[PBE] phenacite-type Ge3N4, +2% [0001] uniaxial strain: calculated lowest direct bandgap = 1.788 eV
[HSEsol] GeSb2Se4, freestanding sheet, uniaxial strain of +1% in the sheet plane, transverse to the shortest primitive vector: calculated lowest direct bandgap = 0.569 eV
[HSE06] HfSi3O8 in No. 160: calculated lowest direct bandgap = 6.084 eV
[WC] NbPb2ScO6 in No. 38: calculated lowest direct bandgap = 2.768 eV [experiment: NbPb2ScO6 (alloy, Pm-3m): band gap = 3.2 eV (optical absorption edge)]
[HSE06@PBE] cubic perovskite CdCsF3, (001) plane strained biaxially by -1%: calculated lowest direct bandgap = 6.796 eV
[r²SCAN] MoTe2, freestanding sheet, +2.4% in-plane biaxial strain: calculated lowest direct bandgap = 0.944 eV
[vdW-DF-C09] 3R-MoS2 in R3m: calculated lowest direct bandgap = 1.802 eV
[r²SCAN] pyrite-type ZnS2: calculated lowest direct bandgap = 2.112 eV